Calculated properties

As measured, InO(OH) (Pmn21) has a density of 6.25 g/cm³ (X-ray density). At the DFT-r2SCAN level, InO(OH) (Pmn21) shows a mass density of 6.11 g cm⁻³, an energy relative to the most stable decomposition products of -3 meV per atom and a cohesive energy of 4.18 eV/atom.

At the DFT-r2SCAN level, NiIn2 (Fm-3m) shows an atomic volume of 19.5 Å³/atom.

At the PET-OMat, on slabs that it relaxed and DFT didn't level, U2PtC2 (uranium platinum carbide) (#139) (face: (0 0 1)) shows a Wulff-averaged surface energy from slabs optimized solely with a machine-learned force field of 1.39 J/m^2, a Wulff area fraction of the predominant crystal form, from slabs optimized solely with a machine-learned interatomic potential of 49 %, a Wulff shape flatness (slabs relaxed with an MLIP only) of 1, a Wulff shape elongation (slabs relaxed with an MLIP only) of 1.34, an ECS sphericity from surface slabs optimised with an ML potential alone of 0.91 and a {001} area fraction of the Wulff shape (slabs relaxed by MLIP only) of 9 %.

At the DFT-r2SCAN level, Ca2La3H13 (C2/m) shows a mass density of 4.06 g cm⁻³ and a cohesive energy of 3.26 eV/atom.

According to r2SCAN+rVV10, ThNH (Pnma) has a computed band gap of 2.57 eV.

At the DFT-r2SCAN level, intermetallic PdGa4 (#229) shows a magnetization M of 0.00 μB per atom.

At the a hybrid's calculation of manganese's light (HSE06 ΔSCF on r2SCAN+U's structure, scaled to measurement) level, SrCdSiS4 (Ama2) shows an Eem(Mn²⁺) of 1.92 eV.

According to DFT-r2SCAN, CaLaRh2Ge2 (Pmma) has a mass density of 6.97 g cm⁻³, an energy relative to the most stable decomposition products of 54 meV per atom, a cohesive energy of 4.98 eV/atom and an electronic density of states at the Fermi level N(EF) of 0.49 per eV per atom.